Simulation summary

At the r2SCAN level, Ni5Rh6 (P-1) shows a bulk modulus K of 226 GPa.
According to r2SCAN, Ta3Mg5N8 (R-3m) has a heat of formation of -1.3 eV per atom.
At the r2SCAN+rVV10 level, a (1 0 1) slab of chalcopyrite SnZnP2 shows a semilocal IP of 4.95 eV and an electron affinity χ from a semilocal functional of 3.67 eV. As measured, SnZnP2 (I-42d) has an ionisation energy of 5.2 eV. As measured, SnZnP2 (chalcopyrite, I-42d) has an electron affinity of 4.25 eV.
At the HSE06+D3 level, GaBeCuSe3 (C222_1) shows a magnetic moment of 0.0 Bohr magnetons per atom.
At the the study of a defect (r2SCAN, against HSE06's band edges) level, the Cl interstitial (Cl_i) in CuGe12Si16P3 (P1) shows a ΔH_f of the defect at E_F = E_VBM + E_g/2 in its most favorable growth limit of 3.18 eV and an interstitial formation energy at mid-gap (elemental reference) of 1.37 eV.
At the r2SCAN level, MgSc2 (Cmcm) (remark: the magnetic order is undecided) shows a magnetic moment of 0.3 Bohr magnetons per atom.
According to r2SCAN, Al2Zn5S8 (I-4m2) has a heat of formation of -1.1 eV per atom.
According to r2SCAN, a (01-11) slab of IrTi11B24 (R-3m) has an E_surf of 2.9 J/m2.
At the HSE06 level, dolomite-type SrSnB2O6 shows a computed energy band gap of 5.8 eV.
According to r2SCAN, CoFeTi4S8 (P-1) has a volume per atom of 17 Å³/atom.
According to r2SCAN, a (0001) slab of TaInSe2 (P-6m2) (remark: on the In side of (0001), next to In) has a r2SCAN activation energy for dissociation of adsorbed H2O of 1.37 eV, a DFT-r2SCAN reaction barrier for H2O dissociation starting from the free molecule and clean surface of 1.24 eV, a r2SCAN final-state (FS) energy of H2O split into neighbouring adsorbates of 0.41 eV and a r2SCAN saddle-point energy for H2O dissociation of 1.241 eV.
According to r2SCAN, a (1 1 1) slab of DyS2 (P4/nmm) has a non-dissociative NH3 adsorption energy with the r2SCAN functional of -1.09 eV.